Simulation summary

We ran HSE on LiSeO2F in P21/m and found that its average electron effective mass is 2.75 m_0.

We ran HSE on Mo3Ti2Se7Te3 in P3m1 and found that its computed band gap is 0.0 eV.

We ran r2SCAN+rVV10 on LaNi in P63/mmc and found that its N(E) within ~0.2 eV of EF is 0.911 states/eV per atom and its average band velocity magnitude at EF is 3.725 10⁵ m/s.

When Fe5Sn in P-3m1 is calculated with PET-OMat-S (machine-learned potential), the c44 is 53.02 GPa, the Hill-averaged Poisson ratio is 0.315, the aggregate compressional wave velocity VP is 4.739 km/s, the shear sound speed (polycrystalline) is 2.461 km/s and the elastic Debye temperature θD is 348.5 K.

When Hf6Bi2As in P-62m is calculated with PET-OMat-S (machine-learned potential), the arithmetic mean of the Voigt and Reuss shear moduli is 27.44 GPa, the E_VRH is 75.75 GPa, the c11 is 129.8 GPa, the c12 is 99.05 GPa, the c13 is 93.48 GPa and the c33 is 118.5 GPa.

When Sn2MnTe4 in C2/m (++− spin pattern) is calculated with HSE, the maximum site-projected spin moment is 4.207 μB.

When ZnS in P63mc (+0.75% uniaxial strain parallel to [1-100]) is calculated with GGA-PBEsol, the elastic strain energy is 0.260 meV atom⁻¹ and the σ_uniaxial (tensile > 0) is 0.758 GPa.

When RuPtP in F-43m is calculated with GGA-PBEsol (remark: without LO-TO splitting), the highest Γ-point phonon frequency is 329 cm⁻¹.

We ran r2SCAN+rVV10 on BiAs2ScSe2Te4 in Pm and found that its directional harmonic mean hole mass ⟨1/mh*⟩⁻¹ is 0.281 m_0.

We ran BEEF-vdW on CsCoC4O4 in I-4 and found that its computed direct gap Eg,dir is 3.912 eV.

We ran PBEsol+DMFT on Ir2Ni2GeSi in P4mm and found that its largest persistent d-electron local moment in the paramagnet is 0.096 μB, its maximum equal-time d-shell moment is 0.987 μB and its mass enhancement m*/m is 1.163.

We ran HSE on Ti2AlC MAX phase in P63/mmc (+4.5% isotropic strain within the (10-10) plane) and found that its cell volume per atom is 15 Å³ per atom.

When TaWHf2C4 in C2/m is calculated with GGA-PBEsol, the N(E) within ~0.2 eV of EF is 0.309 states/eV per atom, the arithmetic mean of the Voigt and Reuss shear moduli is 217.1 GPa, the E_VRH is 527.5 GPa, the Hill-averaged Poisson ratio is 0.215, the aggregate compressional wave velocity VP is 6.499 km/s and the shear sound speed (polycrystalline) is 3.916 km/s.

We ran HSE on MgVO3 in R-3 (no spin) and found that its computed band gap is 0.0 eV.

When RbTlZn2As2 in P-3m1 (using the RbTlZn2Sb2 cell parameters) is calculated with PET-OMat-S (machine-learned potential), the c44 is 10.14 GPa, the Hill-averaged Poisson ratio is 0.105, the aggregate compressional wave velocity VP is 2.498 km/s, the shear sound speed (polycrystalline) is 1.659 km/s and the elastic Debye temperature θD is 168.8 K.

As measured, unstrained SrNb2O6 (P21/c) has a band gap of 4.18 eV (powder, UV-vis diffuse reflectance absorption edge). We ran mBJ on SrNb2O6 in P-31m (-2.4% (0001) biaxial strain, out-of-plane dimension fixed) and found that its computed band gap is 4.8 eV.

As measured, unstrained CdSe (P63mc) has a band gap of 1.7 eV (300 K). When wurtzite CdSe in P63mc (under +4.5% shear between [0001] and [11-20]) is calculated with DD-r2SCANH, the computed band gap is 1.8 eV.

When CrZr2NbN4 in C2/m is calculated with MACE-MPA-0 (machine-learned potential), the arithmetic mean of the Voigt and Reuss shear moduli is 97.95 GPa, the E_VRH is 255.5 GPa, the Hill-averaged Poisson ratio is 0.304, the aggregate compressional wave velocity VP is 6.956 km/s, the shear sound speed (polycrystalline) is 3.689 km/s and the elastic Debye temperature θD is 551.0 K.

We ran HSE on LuVPO in Pmma (+1% biaxial strain in the (100) plane) and found that its computed band gap is 1.2 eV.

When BaAu2SiS3Se in C2 (C2-type order, 50% pairs of dissimilar atoms) is calculated with PET-OMat-S (machine-learned potential), the cell volume per atom is 26 Å³ per atom.

When LiCuZnHfS4 in P222 (-1% uniaxial strain along [010]) is calculated with r²SCAN, the average electron effective mass is 0.52 m_0.

When LaPt3Ge in P4mm is calculated with r²SCAN, the K0 is 139 GPa.

When C2HgN2Se2 in C2/m is calculated with HSE06+D3, the average electron effective mass is 0.63 m_0.

When MnSb4 in Fmmm is calculated with PBEsol+SOC, the N(E) within ~0.4 eV of EF is 0.676 states/eV per atom, the maximum site-projected spin moment is 2.823 μB and the largest single-atom μ_orb (magnitude) is 0.068 μB.